| Compound | Symmetry | System | Functional | Remark | Result | experiment |
|---|---|---|---|---|---|---|
| TiWRu3Ni3 | Pmm2 | - | PBEsol | - | density of states within about 0.2 eV of the Fermi level 0.962 states/eV per atom | - |
| La₂Cl₃Br₃ | P6̄ | - | PBEsol | - | bulk modulus 34 GPa | - |
| GeSi5C6 | P3m1 | -3% uniaxial strain along [11-20] | HSE06@PBE | - | calculated smallest direct gap 3.976 eV | - |
| GaNbTe₄ | P2/m | - | r2SCAN+D3(BJ) | - | density of states within about 0.4 eV of the Fermi level 0.461 states/eV per atom | - |
| CsSrCl₃ | Cm | +0.75% axial strain in the [100] direction | PBE0@PBE | - | calculated band gap 7.18 eV | - |
| Ba₂ZrSnO₆ | P4/mmm | +0.5% axial strain in the [100] direction | WC | - | volume 14.6 Å³ per atom | - |
| Be₁₂Pt | I4/mmm | under uniaxial strain of +2.25% in the [001] direction, other dimensions fixed | r²SCAN | - | density of states within about 0.4 eV of the Fermi level 0.144 states/eV per atom; energy relative to the unstrained cell 4.215 meV/atom; uniaxial stress, positive in tension 6.850 GPa | - |
| L12 ScPt₃ | - | - | optB88-vdW | - | density of states within about 0.2 eV of the Fermi level 0.727 states/eV per atom; mean Fermi velocity 3.785 10⁵ m/s; shear modulus (Hill average) 93.46 GPa; Young's modulus (Hill average) 242.9 GPa; elastic constant C11 293.3 GPa; elastic constant C12 155.8 GPa | - |
| orthorhombic ZnGeN₂ | Pna2₁ | - | PBE | - | hole mass (harmonic mean over directions) 0.490 m_e | - |
| LiLu₄AlTe₈ | F4̄3m | - | MACE-MPA-0 (machine-learned potential) | - | lowest optical phonon at the zone centre (negative if imaginary) 30.16 cm⁻¹ | - |
| cubic LuH₂ | - | +1% (111) biaxial strain, out-of-plane dimension fixed | PBEsol | without LO-TO splitting | highest zone-center phonon frequency 1189 cm⁻¹ | unstrained LuH2 (Fm-3m): highest zone-centre phonon 1200 cm⁻¹ (powder, Raman spectroscopy) |
| wurtzite ZnTe | P6₃mc | biaxial ε∥ = -1.5%, (0001) plane | r²SCAN | - | volume 27.7 Å³ per atom | unstrained ZnTe (P63mc): volume 27.59 Å³/atom (diffraction) |
| Al₂GaP₂As | P3m1 | - | HSE06@PBE | - | calculated smallest direct gap 2.341 eV | - |
| InGa₃Al₂N₆ | Cm | +3% (001) biaxial strain, out-of-plane dimension fixed | LDA | - | hole mass (harmonic mean over directions) 0.639 m_e; energy relative to the unstrained cell 26.62 meV/atom; mean in-plane stress, positive in tension 11.90 GPa | - |
| Ag₂Cd | I4/mmm | - | LDA | doubtful | mean Fermi velocity 13.99 10⁵ m/s | - |
| FeZnSi2O6 | C2/c | - | PBE+U | - | formation energy -2.62 eV per atom | - |
| NiCuSn8 | C222 | - | vdW-DF-cx | - | density of states within about 0.2 eV of the Fermi level 0.406 states/eV per atom | - |
| CoCuAl₃ | P3m1 | - | PET-OMat-S (machine-learned potential) | - | lowest optical phonon at the zone centre (negative if imaginary) 168.1 cm⁻¹ | - |
| GaAlNP | R3m | - | rSCAN | - | calculated band gap 0.00 eV | - |
| L10 CuAu | P4/mmm | - | PBE | - | calculated band gap 0.00 eV | - |
| MgCuP | Pnma | [001], [010] shear strain component = +3.6% | SevenNet-l3i5 (machine-learned potential) | - | energy relative to the unstrained cell 1.998 meV/atom; shear stress 1.200 GPa | - |
| Mo₆NiSe₈ | R3̄ | - | PBE | - | density 6.980 g/cm³; mean distance to the nearest neighbour 2.498 Å; lattice constant a 9.763 Å; lattice constant c 10.95 Å; mean distance from the Ni site to its 2 nearest neighbours 2.299 Å | - |
| MoSn₂S₂Se₄ | P3̄m1 | pressure: 1.5 GPa | rev-vdW-DF2 | - | change in volume -3.894 % | - |
| Ag₅Pb₂O₆ | P3̄1m | - | PBE | - | lattice constant a 6.056 Å; lattice constant c 6.503 Å; density 8.440 g/cm³; mean distance to the nearest neighbour 2.184 Å; shortest distance from Pb to its first shell of neighbours 2.281 Å; longest distance from Pb to its first shell of neighbours 2.281 Å | a = 5.941, c = 6.435 Å (diffraction) |
| NaLiFe₂P₂ | P4mm | biaxial ε∥ = +1%, (001) plane | PET-MAD-S 1.6 (machine-learned potential) | - | volume 15.2 Å³ per atom | - |
| SnSi₄C₃Ge₂ | P3m1 | pressure: 10 GPa | r²SCAN | - | density of states within about 0.2 eV of the Fermi level 0.144 states/eV per atom | - |
| GaSe | - | sheet | LAK | - | calculated smallest direct gap 2.453 eV | - |
| SrCaHfTiO₆ | I4̄ | - | MACE-MPA-0 (machine-learned potential) | - | formation energy -3.40 eV per atom | - |
| FePt₂Ni | P6̄m2 | - | PBEsol | - | mean Fermi velocity 3.052 10⁵ m/s; spin polarisation near the Fermi level -58.28 %; largest spin moment on one atom 2.834 μB; Drude plasma energy (mean over directions) 5.760 eV; Drude plasma energy (in the basal plane) 6.633 eV; Drude plasma energy (along c) 3.396 eV | - |
| corundum V₂O₃ | - | pressure: 15 GPa | PBEsol | doubtful | largest spin moment on one atom 0.967 μB | V2O3 (R-3c) at ambient pressure: ordered moment 1.2 μB (for V) |
| InGaAl₂N₄ | P3m1 | biaxial ε∥ = -1%, (112̄0) plane | PBEsol | - | strain normal to the (11-20) plane 0.736 % | - |
| NaCl | - | +3% axial strain in the [111] direction | HSE06@PBE | - | calculated band gap 6.38 eV | unstrained NaCl (Fm-3m): band gap 9.0 eV (approximate, optical absorption) |